Simulation summary

Zirconium-site iridium (Ir(Zr)) in cubic ZrBaO3 (1 in 8) was studied in r2SCAN, where its total spin magnetic moment of the cell equals 1 Bohr magnetons and its maximum local spin moment equals 0.531 Bohr magnetons.
Within HSE06, Ag2Rh4Sc2B (space group #139) is found to have a single-crystal elastic constant C33 of 243.5 GPa, a single-crystal elastic constant C44 of 60.80 GPa, an isotropic Poisson ratio (VRH) of 0.332, a polycrystalline P-wave velocity of 5.249 km s⁻¹, a vt (polycrystal) of 2.633 km s⁻¹ and an elastic-constant Debye temperature TD of 358.0 K.
Within r2SCAN, gallium-site silicon (Si(Ga)) in Ga2MnSbO8 (space group #65) (1 in 4) (remark: doubtful: the average over energy may be far from the value at the Fermi level itself, and can even change the other way) is found to have a mean density of states in a window of roughly ±0.4 eV centred on EF of 0.197 states/eV per atom.
Au substituting for Ag (site 2 of 5) in AgCu (space group P4mm) (1 in 20) was studied in SOGGA, where its ΔE_sub equals -0.28 eV.
Within MACE-MPA-0 (machine-learned potential), Ca2ZrSnP4 (space group P2/m) is found to have a G_VRH of 36.06 GPa, a polycrystalline Young's modulus (Hill) of 91.58 GPa, a highest Gamma-point phonon wavenumber of the calculated cell of 284.2 cm⁻¹, an isotropic Poisson ratio (VRH) of 0.270, a polycrystalline P-wave velocity of 5.418 km s⁻¹ and a vt (polycrystal) of 3.042 km s⁻¹.
InPd2Gd (space group #225) was studied in PBEsol, where its volume per atom equals 19.0 Å^3/atom. Measurements on it find a volume of 19.27 Å³/atom (diffraction).
Zn2HgSe2Te (space group #156) was studied in r²SCAN+rVV10, where its volume per atom equals 26.3 Å^3/atom.
A neutral Au-on-Sc antisite (next to 6 Au, 2 Pt and 6 Sc) in Sc4PtAu3 (space group Pmmm) (32-atom cell, from the pure elements) was studied in r²SCAN+SOC (remark: doubtful: it includes the strain energy of another functional's geometry), where its formation energy equals 0.21 eV.
Ta3NbP8 (space group P1) was studied in HSE06 (remark: doubtful: it includes the strain energy of another functional's geometry), where its mixing energy relative to NbP2 and TaP2 in the C2/m structure equals -0.167 meV atom⁻¹.
Within r2SCAN, a neutral hafnium-site vacancy (V(Hf)) in InIr2Hf (space group #139) (32-atom cell) is found to have an average nearest-neighbor outward relaxation at the defect site of -0.028 Å and a greatest distance moved by any host atom of 0.180 Å.
Within r2SCAN, copper-site nickel (Ni(Cu)) in Al4CuRh3 (space group #47) (1 in 4) is found to have an a-axis lattice constant of 2.956 Å, a lattice parameter b of 4.208 Å, a c lattice constant of 8.432 Å, a doped-site bond distance d_avg, averaged over the 8 nearest neighbours of 2.546 Å and a change in cell volume per atom of -0.508 %.
the Zn3CdMgTe5(010) surface (space group #44) (8.8 Å film) was studied in PBEsol, where its ionization potential equals 5.33 eV.
GaAl4P4As (space group Imm2) was studied in LDA (remark: doubtful: it includes the strain energy of another functional's geometry), where its E_f equals -0.54 eV/atom.
the Ag3RuSc4(110) surface (space group #123) (11.5 Å film) was studied in HSE06, where its vacuum work function equals 3.65 eV.
Sulfur-site bromine (Br(S)) in stannite-type HgCu2GeS4 (1 in 16) was studied in HSE06, where its computed widest band gap in the vicinity of the Fermi level equals 0.678 eV and its computed energy gap between occupied and unoccupied states equals 0.000 eV. In experiments on undoped HgCu2GeS4 (high-temperature orthorhombic, Pmn21), the band gap is 1.6 eV.
Within PET-OMat-S (machine-learned potential), Co2RhLa6 (space group #162) is found to have a volume per atom of 32.1 Å^3/atom.
Within AM05, a neutral chlorine interstitial (Cl(i)) in LuNa3Cl6 (space group #148) (30-atom cell) (remark: doubtful: the cells may differ in a second way, such as a distortion that only some of them made, so their differences needn't come from the stated change) is found to have a computed widest band gap in the vicinity of the Fermi level of 4.101 eV and a computed energy gap between occupied and unoccupied states of 0.639 eV.
Within HISS+SOC, LaRhSn3 (space group I4mm) is found to have a mean density of states in a window of roughly ±0.2 eV centred on EF of 0.269 states/eV per atom.
the Al2Cr3WC2(11-20) surface (space group #156) (4.3 Å film) was studied in PBEsol+DMFT, where its maximum long-time d-shell magnetic moment in the paramagnetic phase equals 1.944 Bohr magnetons and its largest instantaneous d-shell moment m_inst equals 2.639 Bohr magnetons.
Phosphorus-site antimony (Sb(P)) in In4NPAs2 (space group #6) (1 in 4) was studied in r2SCAN, where its a-axis lattice constant equals 6.728 Å, its lattice parameter b equals 4.091 Å, its c lattice constant equals 7.143 Å, its doped-site bond distance d_avg, averaged over the 4 nearest neighbours equals 2.736 Å and its change in cell volume per atom equals 2.105 %.
Within HSE06, a neutral carbon interstitial (C(i)) in Ti2LaBa2O7 (space group #139) (24-atom cell) is found to have a mean density of states in a window of roughly ±0.4 eV centred on EF of 0.069 states/eV per atom.
Within MACE-MPA-0 (machine-learned potential), the Mg3S2Se(100) surface (space group #71) (7.4 Å film) is found to have an E_surf of 0.67 J m⁻².
Within HSE06, the AuYSi(10-10) surface (space group #189) (12.0 Å film) is found to have a computed bandgap of 0.00 eV.
Nb12TaSb3 (space group #47) was studied in HSE06, where its mean density of states in a window of roughly ±0.4 eV centred on EF equals 0.533 states/eV per atom.
Indium-site zinc (Zn(In)) (site 1 of 3) in BiInAu (space group #156) (1 in 12) was studied in r2SCAN, where its mean density of states in a window of roughly ±0.4 eV centred on EF equals 0.377 states/eV per atom.
Within PBEsol, the CuAl2-type In2Ag(100) surface (10.2 Å film) is found to have an E_surf of 0.76 J m⁻².
A neutral arsenic-site vacancy (V(As)) (site 4 of 7) in Al6BAs7 (space group #160) (56-atom cell) was studied in HSE06 (remark: doubtful), where its total spin magnetic moment of the cell equals 0.500 Bohr magnetons and its maximum local spin moment equals 0.053 Bohr magnetons.
Within r2SCAN, Ga2Co5Mn (space group #139) is found to have a vt (polycrystal) of 3.311 km s⁻¹ and an elastic-constant Debye temperature TD of 485.2 K.
A neutral aluminum-site vacancy (V(Al)) in AlKRbF5 (space group #47) (32-atom cell, from the pure elements) was studied in PBEsol, where its formation energy equals 16.95 eV.
Within r2SCAN, Cl substituting for S (site 2 of 4) in Ag2ZnSiS4 (space group Pc) (1 in 16) is found to have a ΔE_sub of 1.70 eV.
Within WC, AgCu6 (space group I4/mmm) is found to have a mean density of states in a window of roughly ±0.4 eV centred on EF of 0.287 states/eV per atom.
Within LDA (VWN), Mn3B2 (space group #127) is found to have a mean density of states in a window of roughly ±0.4 eV centred on EF of 0.985 states/eV per atom, a spin polarisation near the Fermi level of 29.27 % and a maximum local spin moment of 1.325 Bohr magnetons.